First-principles data

SbVSe4 (space group P-6m2) / PET-OMat-S (machine-learned potential) (remark: doubtful: it includes the strain energy of another functional's geometry) / enthalpy of formation: -0.24 eV per atom
Al4CoNiRu2 (space group R-3m), +3.6% [0001] uniaxial strain / PET-OMat-S (machine-learned potential) / V/N: 12.9 Å3/atom
PtNi (space group Pmmn) / PBE / average DOS within approximately ±0.2 eV of the Fermi level: 1.444 states/eV per atom / degree of spin polarisation around EF: -62.35 % / largest single-site spin moment (m_max): 0.792 μB; vs experimental value: Ni0.5Pt0.5 (alloy, Fm-3m): ordered moment = 0.28 μB (for Ni, magnetic diffuse neutron scattering)
TiGe2N4 (space group R3m) / WC / theoretical Eg: 1.32 eV